Calculated properties

According to HSE, post-perovskite magnesium metagermanate (+1% biaxial strain in the (100) plane) has a theoretical band gap of 4.57 eV. As measured, unstrained MgGeO3 (Pbca) has an optical gap of 5.68 eV (polycrystal, 295 K, diffuse reflectance).

According to r²SCAN, WRu2Ni (space group P4/mmm) has a theoretical band gap of 0.00 eV.

At the r²SCAN level, In₅GaP₄Sb₂ (space group Cm) (+1.6% biaxial strain in the (001) plane) (remark: doubtful: the gap is so narrow that the bands may be crossed or inverted) shows a theoretical band gap of 0.14 eV.

At the PBEsol+DMFT level, Ta₃Ni₂ (space group I4/mmm) shows a theoretical band gap of 0.00 eV.

According to r²SCAN50, Rb₄AuH₃ (space group Fmmm) (remark: doubtful: the cells may differ in a second way, such as a distortion that only some of them made, so their differences needn't come from the stated change) has a theoretical band gap of 4.38 eV.

According to HSE06+D3, rhombohedral bismuth telluride (space group R3̄m) (+1.6% uniaxial strain along [0001]) has a theoretical band gap of 0.93 eV. When unstrained Bi2Te3 (R-3m) is measured, the band gap is 0.15 eV (0 K).

At the HSEsol level, Sc₃ZrRu₄ (space group C2/m) shows a theoretical band gap of 0.00 eV.

At the GGA-PBEsol level, RbScHf₂O₆ (space group P4/mmm) shows a theoretical band gap of 1.56 eV.

According to GGA-PBEsol, monoclinic Ba₂BiTaO₆ has a theoretical band gap of 2.35 eV. Measurements on Ba2BiTaO6 (R-3) find a band gap of 3.2 eV (film, 40 nm, optical absorption).

At the r²SCAN level, Co₃Ni₃GeSi₅ (space group Pmm2) shows a theoretical band gap of 0.00 eV.

According to HISS, Co₆Li₂CdSi₃ (space group Cmmm) has a theoretical band gap of 0.00 eV.

At the HSE level, Ag₅Cu₃ (space group P2/m) (+1.6% biaxial strain in the (001) plane) shows a theoretical band gap of 0.00 eV.

According to mBEEF, Hf₃Zr₃GeSi₂ (space group P6̄2m) (+0.5% biaxial strain in the (11-20) plane) has a theoretical band gap of 0.00 eV.

At the HSE level, Sc₂In₂Al₃N₇ (space group Cm) (-2.4% uniaxial strain along [010], other dimensions held) shows a theoretical band gap of 3.01 eV.

According to LDA, silver carbonate (space group P2₁/m) (+1.5% uniaxial strain along [100]) has a theoretical band gap of 0.42 eV. Experimentally, Ag2CO3 (P21/m) has an optical gap of 2.36 eV (from a Tauc plot for an indirect gap, at an unstated temperature, by diffuse reflectance, on a powder).

At the HSE level, O3-NaScO2 (space group R-3m) (+2.25% shear strain between [0001] and [1-100]) shows a theoretical band gap of 5.81 eV.

At the evGW@r²SCAN level, La₂Nb₂SiO₉ (space group C2/m) shows a theoretical band gap of 2.22 eV.

According to r²SCAN, Y2Co6Al3B (space group P-6m2) (-3% uniaxial strain along [0001], other dimensions held) has a theoretical band gap of 0.00 eV.

According to GGA-PBEsol, RuMo₄Ni (space group P3m1) (at 10 GPa) has a theoretical band gap of 0.00 eV.

At the HSE level, ordered Zr₀.₂₅Ti₀.₇₅Si₀.₇₅Ge₀.₂₅ (space group Pm) (+5.4% shear strain between [100] and [010]) shows a theoretical band gap of 0.00 eV.

At the SCAN0 level, C₂₆H₁₆O₂ (space group P2₁/c) (at 1 GPa) shows a theoretical band gap of 3.25 eV.

According to N12, BiAs₇Se₁₂ (space group Pm) has a theoretical band gap of 0.63 eV.

At the HISS+SOC level, Sn₃Ge₂Si₇ (space group P3m1) (-1% biaxial strain in the (11-20) plane) shows a theoretical band gap of 0.78 eV.

According to HSE, ordered Hf₀.₂₅Zr₀.₇₅CoPtIn (space group P4̄3m) (spins parallel) has a theoretical band gap of 0.00 eV.

According to HSE, In₂Al₂NAs₃ (space group Amm2) (+6.75% shear strain between [100] and [001]) has a theoretical band gap of 0.00 eV.

At the BLYP+D3(BJ) level, ordered Hg₀.₄Cd₀.₆Te (space group R3m) (+2% biaxial strain in the (11-20) plane) shows a theoretical band gap of 0.00 eV.

According to HSE12s+SOC, MgScIr₄ (space group F4̄3m) (+1% uniaxial strain along [111]) has a theoretical band gap of 0.00 eV.

According to HSE06+D3, ordered PtS₁.₆Se₀.₄ (space group P3̄m1) (at 2 GPa) has a theoretical band gap of 0.48 eV.

At the HSE level, silicon carbide (space group P3m1) (+2% uniaxial strain along [1-100]) shows a theoretical band gap of 2.53 eV. Experimentally, unstrained SiC (phase not stated) has a band gap of 2.3 eV (298 K, one of two polymorphs).

At the HSE level, KNaZnCdBiSb (space group P3m1) shows a theoretical band gap of 0.00 eV.

At the HSE level, NaHgSe (space group C2/m) (+2% uniaxial strain along [001], other dimensions held) shows a theoretical band gap of 2.00 eV.

According to HSE, Mg₃Al₂S₅Se (space group R3) has a theoretical band gap of 3.79 eV.